Simulation summary

(001)-oriented Pr$_{12}$AlGe$_8$Si$_3$ surface (Amm2, orthorhombic) by r2SCAN (remark: on the second side of (001), next to Al and Pr, at a higher saddle than the lowest, with the bond at 1.21 Å) → transition-state energy for splitting N2 in r2SCAN -0.27 eV
CaInN (P4/nmm, tetragonal) by r2SCAN+rVV10 → density 5.19 g/cm³, energy above competing phases 5 meV/atom, cohesive energy 3.95 eV/atom, states at Fermi level 0.12 per eV per atom
Ti$_2$CN (P4/mmm, tetragonal), neutral N monovacancy by r2SCAN → change of the net moment by a vacancy 0.00 μB
NaBa$_3$Hf$_3$O$_8$F$_3$ (P4/nmm, tetragonal), no spin by r2SCAN+rVV10 → density 7.35 g/cm³, cohesive energy 6.68 eV/atom
Ti$_3$Co$_4$Sb$_3$ (Imm2, orthorhombic) by r2SCAN → bulk modulus 156 GPa
Sc12ReCo2Si2Sb (Immm) by r2SCAN → density 4.62 g/cm³, energy above competing phases 10 meV/atom, cohesive energy 4.77 eV/atom, states at Fermi level 0.41 per eV per atom
LiMg2Al2PTe4 (P21) by DD-r2SCANH with spin-orbit coupling → excess of the least direct gap over the band gap by DD-r2SCANH 0.20 eV
Sc$_3$ZrN$_4$ (Pm$\bar{3}$m, cubic), neutral N monovacancy, N-rich by r2SCAN → defect formation energy 4.2 eV
(011)-oriented MgGaAlO$_4$ surface (Imma, orthorhombic) by r2SCAN → surface energy 2.1 J/m²
TaS$_2$I$_2$ (C2/m, monoclinic) by G0W0 with spin-orbit coupling → computed band gap 2.6 eV
scandium borate (C2/c, monoclinic) by r2SCAN → bulk modulus 140 GPa [observed: ScBO3 (R-3c): bulk modulus = 166 GPa (synchrotron powder XRD in a diamond anvil cell at room temperature)]
TlOsO$_4$ (I4$_1$/a, tetragonal) by r2SCAN → net moment 0.0 μB per atom
MgRe$_2$N$_4$ (Pnnm, orthorhombic) by r2SCAN → volume 11 Å³ per atom
Be$_2$TeSe (Pna2$_1$, orthorhombic), carriers: holes by HSE06 → hole mass in HSE06, in the lightest direction 0.40 mₑ, hole mass in HSE06, in the heaviest direction 1.04 mₑ, assured density-of-states mass of the holes in HSE06 0.49 mₑ, complexity factor of the holes in HSE06 0.9, assured complexity factor of the holes in HSE06 0.9, least vertical distance from the holes' band to the next, near its edge, in HSE06 0.11 eV
(201)-oriented Cs$_{16}$Rb$_8$La$_8$H$_4$OF$_{42}$ surface (P1, triclinic) by r2SCAN (remark: perhaps lowered by a distortion) → surface energy 0.3 J/m²
(010)-oriented Pb$_2$HfO$_6$ surface (P2/c, monoclinic) by r2SCAN → ionization potential 7.4 eV
TlCaAl$_3$Si$_5$O$_{16}$ (P$\bar{1}$, triclinic) by HSE06 → computed band gap 5.6 eV
GdScWO$_6$ (P321, trigonal) by BEEF-vdW → density 6.72 g/cm³
CsC8 (Cmmm) by r2SCAN → bulk modulus 102 GPa
ScTiPd$_2$ (Fm$\bar{3}$m, cubic) by r2SCAN → net moment 0.0 μB per atom
BCN (Cc, monoclinic) by HSE06 → net moment 0.0 μB per atom
(0001)-oriented Y$_4$Cu$_2$Te$_3$ surface (P$\bar{3}$m1, trigonal) by r2SCAN → surface energy 0.8 J/m²
tin diselenide (Fd$\bar{3}$m, cubic) by HSE06 → computed band gap 0.9 eV [observed: SnSe2 (CdI2 type (C6), P-3m1): band gap = 1.0 eV (indirect)]
tetragonal YOCl (P4/nmm) by HSE06 → computed band gap 6.4 eV